Simulation summary

At the PBE level, YTiO3 (P63/mmc) shows an E_f of -3.20 eV per atom. According to PBE+D3(BJ), SnSSe (Cm) (-1.6% biaxial strain in the (001) plane) has a conduction-band effective mass of 0.39 m₀. At the PBEsol level, In₂O₃ (P3₁21) ((112̄0) biaxial strain, ε = +1%) shows a strain energy of 1.653 meV per atom and a mean biaxial stress (tension positive) of 2.372 GPa. At the PBEsol level, CoAgAl2 (P4/mmm) (-1% uniaxial strain along [001]) shows a net magnetic moment μ of 0.13 μB/atom. At the PBE level, HfPtPd2Ge2 (P2/m) shows an E_f of -0.48 eV per atom. At the PET-OMat-S (machine-learned potential) level, L12 Pt3Sn (Pm-3m) (at 8 GPa) shows a V/N of 16.1 Å^3/atom. Measurements on Pt3Sn (Pm-3m) at ambient pressure find a volume of 16.00 Å³/atom (diffraction). According to HSE06, Sc₅AlN₆ (C2/m) ((001) biaxial strain, ε = +3%) has a computed Eg (direct) of 1.411 eV. According to MS2, cubic perovskite PbSnO₃ (remark: doubtful) has a harmonic average of the effective mass of holes over crystal directions of 1.419 m₀. According to PBEsol, Ge₄Si₃C₃ (R3m) (under an applied pressure of 3 GPa) has a unit-cell parameter a of 3.472 Å, a c-axis lattice parameter of 43.99 Å, a ρ of 4.456 g/cm³, an average distance from each atom to its closest neighbor of 2.054 Å, a distance from germanium to the closest atom in its first coordination shell of 1.935 Å and a largest Ge–ligand distance in the first coordination shell of 2.361 Å. At the PBEsol level, CoPtNiAl (Pmmm) shows an E_f of -0.47 eV per atom. At the LDA level, CaGa2 (P6/mmm) (started as P-3m1) shows an E_f of -0.56 eV per atom. Measurements on CaGa2 (P63/mmc) find a formation enthalpy of -116 kJ/mol (give or take 0.05, at 298 K, by liquid-gallium solution calorimetry). At the PBE level, NiSi (Pmmn) (+0.5% strain applied along the [010] axis) shows a density of states within about 0.2 eV of the Fermi energy of 0.277 states/eV per atom and a mean Fermi velocity ⟨vF⟩ of 5.796 10⁵ m/s.